First-principles data

SnGe3 (C2/m)
functional: PBEsol
volume per atom: 25.7 Å3/atom

ZrGeO4 (zirconium germanate) (I41/a)
functional: PBEsol
volume per atom: 10.4 Å3/atom
expt.: volume = 10.41 Å³/atom (diffraction)

PdTe2 (palladium ditelluride) (Pa-3)
functional: r2SCAN
volume per atom: 24.8 Å3/atom
expt.: PdTe2 (P-3m1): volume = 23.90 Å³/atom (113 K, diffraction)

Al3In2As5 (Imm2)
functional: MACE-MPA-0 (machine-learned potential)
volume per atom: 25.6 Å3/atom

SnGeSi2O8 (P1)
functional: r2SCAN
volume per atom: 17.7 Å3/atom

In6P2As3Sb (Cm)
functional: PBE
volume per atom: 29.6 Å3/atom

Fe3Sn (P63/mmc)
functional: SevenNet-0 (machine-learned potential)
volume per atom: 13.9 Å3/atom
expt.: volume = 13.98 Å³/atom (diffraction)

Sn3Si (P-4m2)
functional: PBEsol
volume per atom: 30.7 Å3/atom